SrHgAsH in P3m1 by HSE06 => computed smallest direct gap 0.899 eV
MgPt2Ni in Cmmm, #65, +4.5% shear, axes [010] and [100] by PBEsol => electronic density of states near the Fermi level (within about 0.2 eV) 0.986 states/eV per atom, Fermi-surface average of v_F 3.558 10⁵ m/s, largest on-site spin moment 0.000 μ_B, E(ε) − E(0) 9.739 meV/atom, tangential stress 5.013 GPa, near-E_F spin polarization -7.92 %
RbKAg2Se2 in P-3m1 by PET-OMat-S+D3(BJ) (machine-learned potential) => heat of formation -0.67 eV per atom
Sc2InN3 in I4/mmm, #139 by PBEsol on HSE06 bands with spin–orbit coupling (remark: doubtful) => electron mobility (directional average, 300 K) 266.9 cm²/(V s), ab-plane electron mobility μ_e at room temperature 400.1 cm²/(V s), c-axis electron mobility at room temperature 0.444 cm²/(V s), electron mobility (strain-plane average, 300 K) 400.1 cm²/(V s), out-of-plane electron mobility at room temperature under in-plane strain 0.444 cm²/(V s), directionally averaged hole mobility at room temperature 144.7 cm²/(V s)
Ga6P2As3Sb in P-4m2, +2% biaxial strain in the (001) plane by HSE06 => volume per atom 23.5 Å3/atom
Cs3H2F in P-3m1 by PBEsol+D3(BJ) => computed band gap E_g 2.62 eV
PbSnO3 in R-3, #148, at p = 3 GPa by MS0 => volume per atom 15.6 Å3/atom [experimental value: PbSnO3 (Fd-3m) at ambient pressure: volume 15.39 Å³/atom (diffraction)]
Ti5Ni3 in P4/mmm, #123 by r2SCAN => volume per atom 14.2 Å3/atom
MgHfNi4 in F-43m by PBEsol => electronic density of states near the Fermi level (within about 0.2 eV) 0.694 states/eV per atom, polycrystalline shear modulus in the Voigt-Reuss-Hill approximation 81.55 GPa, VRH-averaged elastic modulus E 211.6 GPa, elastic stiffness c11 256.3 GPa, elastic stiffness c12 133.2 GPa, elastic stiffness c44 98.44 GPa
Mg3Zn2O5 in R-3m, #166 by PET-OMAD-S (machine-learned potential) => bulk modulus B 174 GPa
AgMgZn4 in P-6, #174 by PBEsol (remark: doubtful: the cell and its end members may not have kept one structure) => alloy formation enthalpy from the P-62m parent compounds AgZn5 and AgMg5 -26.94 meV/atom
TiGa2Al in I-4m2, #119, in the unit cell of ZrGa2Al by HSE06 => electronic density of states near the Fermi level (within about 0.2 eV) 0.316 states/eV per atom, Fermi-surface average of v_F 6.737 10⁵ m/s
InGaAsP in P-4m2, #115, -1.5% strain applied along the [001] axis by PET-OMat-S (machine-learned potential) => lowest optical phonon frequency at Γ (imaginary shown as negative) 51.38 cm⁻¹
RbBaHgSb in F-43m, #216 by vdW-DF3-opt2 => effective mass of electrons 0.19 m0
RhNiCu in P4mm, #99 by HISS => computed band gap E_g 0.00 eV
In3GaSe6 in R3, #146 by HSE06 => electronic density of states near the Fermi level (within about 0.2 eV) 0.067 states/eV per atom
TaTi3C2 in Pm, #6, in the unit cell of HfTi3C2 by r2SCAN => computed band gap E_g 0.00 eV
MgScIrSn in F-43m, #216 by MS0 => heat of formation -0.59 eV per atom
MgBeSn2P2As2 in P1, +3% biaxial strain in the (001) plane by r2SCAN => E(ε) − E(0) 12.14 meV/atom, mean in-plane normal stress in the tension-positive convention 2.652 GPa
Ti3Pt3Pb2Si in P3m1 by PET-OMat-S (machine-learned potential) => volume per atom 19.8 Å3/atom
Ir4Ga3Ge in P4/mmm, #123 by HSE06 => electronic density of states near the Fermi level (within about 0.2 eV) 0.247 states/eV per atom
Mg2Pt4Pd2B in I4/mmm, #139 by PBEsol => elastic stiffness c33 256.7 GPa, elastic stiffness c44 62.19 GPa, Poisson's ratio ν_H in the Hill approximation 0.347, longitudinal sound speed in the polycrystalline material 4.552 km/s, transverse wave speed c_T in a polycrystalline solid 2.203 km/s, θ_D^el 302.9 K
L12 TaIr3 in Pm-3m, #221, at p = 2 GPa by PBEsol => lowest optical phonon frequency at Γ (imaginary shown as negative) 133.6 cm⁻¹
LaTlSe2 in R-3m, #166 by PBEsol => bulk modulus B 40 GPa
NdFe2Si2 in I4/mmm, #139 by PBEsol => mass per unit volume 6.985 g/cm^3, average distance from each atom to its closest neighbor 2.420 Å, a 3.961 Å, unit-cell edge length c 9.459 Å, mean distance d_avg of the 18 nearest atoms from the Nd site 3.123 Å
LuTaAs2 in P63/mmc by LDA (remark: doubtful: it includes the strain energy of another functional's geometry) => heat of formation -0.86 eV per atom
D0a TiCu3 by SG4 => electronic density of states near the Fermi level (within about 0.2 eV) 0.659 states/eV per atom
FeAuF6 in R-3, #148 by HSE06 => a 5.390 Å, unit-cell edge length c 13.91 Å, mass per unit volume 5.220 g/cm^3, average distance from each atom to its closest neighbor 1.944 Å, distance from iron to the closest atom in its first coordination shell 1.923 Å, longest center-to-vertex distance in the Fe coordination polyhedron 1.923 Å
GaAl3N4 in R3m, #160, at p = 12 GPa by r2SCAN => computed smallest direct gap 4.063 eV [experimental value: Al0.75Ga0.25N (alloy, wurtzite, P63mc): band gap 5.25 eV (film, 300 K, deep-UV photoluminescence)]
Ti3Mo2WB6 in C2, #5 by MACE-MPA-0 (machine-learned potential) (remark: without LO-TO splitting) => highest-frequency Γ mode without LO–TO splitting 692 cm⁻¹
BaPtSn3 in I4mm by mBEEF => electronic density of states near the Fermi level (within about 0.4 eV) 0.327 states/eV per atom
Mg4TaO5 in I4/m, #87 by LDA (VWN) => electronic density of states near the Fermi level (within about 0.2 eV) 0.510 states/eV per atom